crystal & symmetry & system & theory & calculated energy band gap [eV] & observed \\
\hline
Nb2O5 & #11 & - & HSE06@PBE & 4.58 & Nb2O5 (phase not stated): band gap = 3.4 eV (approximate) \\
1T-HfS2 & #164 & applied [1-100]–[0001] shear of +0.75% & GW (G0W0 from PBE) & 1.79 & unstrained HfS2 (P-3m1): band gap = 2.0 eV (indirect) \\
Y3Sc2GaN6 & #156 & biaxially strained by +0.8% in the (11-20) plane & DFT-PBEsol & 0.25 & - \\
HfS3 & #11 & - & HSE06@PBE & 2.00 & band gap = 2.45 eV (monoclinic P2_1/m, single crystal, UV-VIS absorption) \\
MnSO4 & Cmcm & spins alternating (001) planes & HSEsol & 5.89 & - \\
ZrMoN2 & #12 & biaxially strained by -0.8% in the (001) plane & DFT (LDA) & 0.00 & - \\
MgZn5O6 & P31m & -0.75% biaxial strain in the (0001) plane & optB88-vdW & 1.12 & - \\
MgZn3O4 & #38 & -3% axial strain in the [010] direction & GW (G0W0 from PBEsol) & 2.50 & Mg0.25Zn0.75O (alloy, wurtzite, P63mc): band gap = 3.8 eV (film, 300 K, optical absorption) \\
Ge4S5Te3 & #6 & constrained to the Hf4S5Te3 lattice & PBE+D3(BJ) & 0.00 & - \\
SiO2 & #20 & - & DFT-PBE & 5.77 & SiO2 (quartz, P3121): band gap = 9.0 eV (approximate) \\
GeTiSe4 & #65 & - & DFT-PBE & 0.00 & - \\
NiAs-type NiBi & #194 & +2% axial strain in the [0001] direction & optB88-vdW & 0.00 & unstrained NiBi (B8_1, P63/mmc): band gap = 0 eV (a metal, no gap) \\
SnSiO4 & R-3m & - & HSE06@PBE & 3.51 & - \\
AgCuAl2 & #8 & +1.6% axial strain in the [001] direction & vdW-DF & 0.00 & - \\
InGa3Al2N6 & #8 & +2% axial strain in the [010] direction & HSE06@PBE & 3.03 & - \\
MoGeSi & #107 & biaxially strained by -1.2% in the (110) plane & DFT (LDA) & 0.00 & - \\
TiCr2NbO8 & #65 & at 4 GPa & DFT-PBE & 0.00 & - \\
beta-Mg3As2 & #164 & - & DFT-r2SCAN & 1.42 & Mg3As2 (cubic, Ia-3): band gap = 2.6 eV \\
CsNbSe3 & #221 & - & DFT (LDA) & 0.00 & - \\
3R-MoS2 & - & +2.4% axial strain in the [11-20] direction & DFT-HSE06 & 1.25 & - \\
LaGa2 & P6/mmm & -0.5% biaxial strain in the (0001) plane & DFT-r2SCAN & 0.00 & unstrained LaGa2 (P6/mmm): band gap = 0 eV (a metal, no gap) \\
Al2AsSb & #160 & - & HSEsol & 1.00 & - \\
Ga4As3Bi & P-4m2 & - & rev-vdW-DF2 & 0.00 & - \\
TiVGe4 & F222 & -0.8% biaxial strain in the (001) plane & RPBE & 0.00 & - \\